According to PBE0-1/3, BaMnCO<sub>3</sub>F<sub>2</sub> (P6<sub>3</sub>/m, #176) (alternating spin-up and spin-down (0001) planes) has a theoretical band gap of 7.57 eV.
According to PBEsol, PuGe<sub>2</sub> (P6/mmm, #191) (remark: not the ground state) has a density of states within about 0.2 eV of the Fermi level of 2.436 states/eV per atom, a mean Fermi velocity of 1.165 10⁵ m/s, a spin polarisation near the Fermi level of 79.36 %, a shear modulus (Hill average) of 24.84 GPa, a Young's modulus (Hill average) of 67.23 GPa and an elastic constant C11 of 122.8 GPa.
According to HSE06, ZrTiN2 (C2) (remark: doubtful: it includes the strain energy of another functional's geometry) has a formation energy of -1.77 eV per atom.
According to PBEsol, InPd<sub>4</sub>BiSb<sub>2</sub> (Cm, #8) (ordered variant in Cm) has a theoretical band gap of 0.00 eV.
At the PBEsol level, Sc<sub>4</sub>RhCu<sub>2</sub>In (R-3m, #166) (under 16 GPa) shows a volume of 15.7 Å³ per atom.
At the HSE06 level, C<sub>13</sub>H<sub>11</sub>Br<sub>2</sub>N<sub>2</sub>Sb (Cm, #8) ((001) in-plane biaxial strain of +2%, no out-of-plane cell relaxation) (remark: doubtful) shows a mean electron effective mass of 3.46 electron masses.
According to rMS-RPBEl, Mo<sub>6</sub>SnGa (P4/mmm, #123) has a formation energy of 0.16 eV per atom.
At the r²SCAN level, gallium orthovanadate (C2/m, #12) (using the GaNbO<sub>4</sub> cell parameters) shows a mean distance to the nearest neighbour of 1.823 Å and a mean distance from the V site to its 6 nearest neighbours of 2.000 Å.
According to rev-vdW-DF2, HfTi<sub>3</sub>MoTe<sub>10</sub> (P3m1, #156) has a density of 7.045 g/cm³, a mean distance to the nearest neighbour of 2.785 Å, a lattice constant a of 3.750 Å, a lattice constant c of 32.79 Å and a mean distance from the Te site to its 3 nearest neighbours of 2.785 Å.
At the TASK level, Na<sub>2</sub>I<sub>3</sub>Br (C2/m, #12) shows a theoretical band gap of 2.28 eV.
According to PBEsol, Ti<sub>2</sub>CrN<sub>3</sub> (I4/mmm, #139) ((001) in-plane biaxial strain of -2.25%, no out-of-plane cell relaxation) has an energy relative to the unstrained cell of 23.40 meV/atom and a mean in-plane stress, positive in tension of -19.25 GPa.
At the PET-OMAD-S (machine-learned potential) level, AgCu<sub>2</sub>GaS<sub>4</sub> (Pmn2<sub>1</sub>, #31) (uniaxial strain ε = -3% along [001]) shows a volume of 18.6 Å³ per atom.
According to r²SCAN, CaC2-II (C2/c) has an elastic Debye temperature of 382.0 K.
According to r²SCAN, In<sub>8</sub>Ga<sub>3</sub> (C2/m, #12) has a volume of 24.1 Å³ per atom.
According to r²SCAN, RuCoNi2 (Imm2) (+0.75% uniaxial strain along [001]) has a net magnetic moment of 1.01 μB per atom.
According to r²SCAN, In<sub>3</sub>GaP<sub>3</sub>Bi (Cm, #8) has a volume of 27.0 Å³ per atom.
At the PBEsol+DMFT level, elemental ruthenium (uniaxial strain ε = +0.75% along [11-20]) shows a largest lasting moment of a d shell in the paramagnet of 0.103 μB, a largest instantaneous moment of a d shell of 1.586 μB and a mass enhancement of the quasiparticles of 1.189.
At the PBEsol level, Pt<sub>2</sub>IrNiSi<sub>4</sub> (Pm, #6) shows a formation energy of -0.73 eV per atom.
At the PBEsol level, Sb<sub>3</sub>Cl<sub>14</sub>Br (I4/m, #87) shows a volume of 29.6 Å³ per atom.
According to WC, SmCo3B2 (P6/mmm) has a net magnetic moment of 0.80 μB per atom. In the lab, SmCo3B2 (P6/mmm) shows a saturation moment per atom of 0.03 μB (powder, 4.2 K, magnetization in fields to 5 T).
At the r²SCAN level, Mo3Co2NiSi3 (P3m1) (+2% uniaxial strain along [1-100], other dimensions held) shows a density of states within about 0.2 eV of the Fermi level of 0.529 states/eV per atom, an energy relative to the unstrained cell of 4.213 meV/atom and a uniaxial stress, positive in tension of 4.742 GPa.
According to DD-r2SCANH, C<sub>5</sub>H<sub>7</sub>N<sub>11</sub>O<sub>6</sub> (P-1, #2) (under 3 GPa) has a theoretical band gap of 4.15 eV.
At the HSE06+BSE level, CAtN (R3m, #160) shows a binding energy of the lowest direct exciton of 1.529 eV, an energy of the lowest bright exciton of 4.472 eV and a refractive index at 589 nm with excitons of 2.083.
According to r²SCAN, Sr4HgPb2 (R-3m) has a lattice constant a of 5.718 Å, a lattice constant c of 28.00 Å, a density of 6.066 g/cm³ and a mean distance to the nearest neighbour of 3.476 Å.
According to r²SCAN, Ca<sub>3</sub>NiTiO<sub>6</sub> (R-3c, #167) has a formation energy of -2.92 eV per atom.
At the PET-OMAD-S (machine-learned potential) level, LiNaAl2Se4 (Fmm2) shows a volume of 24.6 Å³ per atom.
At the rVV10 level, IrTeBr (R3m, #160) shows a volume of 26.6 Å³ per atom.
According to r²SCAN, TaNi2B4 (Immm) (at 1.5 GPa) has a density of states within about 0.2 eV of the Fermi level of 0.366 states/eV per atom.
At the r2SCAN+rVV10 level, Sc<sub>8</sub>Fe<sub>2</sub>InGa<sub>5</sub> (I4/mmm, #139) shows a density of states within about 0.4 eV of the Fermi level of 0.398 states/eV per atom.
According to HSE06, Ga5Al2Sb7 (I-4m2) has a theoretical smallest direct gap of 1.052 eV.
At the sX-LDA level, HfTiVS<sub>6</sub> (P312, #149) shows a net magnetic moment of 0.22 μB per atom.
At the PBEsol level, PdCo<sub>2</sub>Sn<sub>4</sub> (C2/m, #12) (biaxially strained by +1.6% in the (100) plane) shows a density of states within about 0.2 eV of the Fermi level of 0.679 states/eV per atom, an energy relative to the unstrained cell of 5.774 meV/atom and a mean in-plane stress, positive in tension of 3.013 GPa.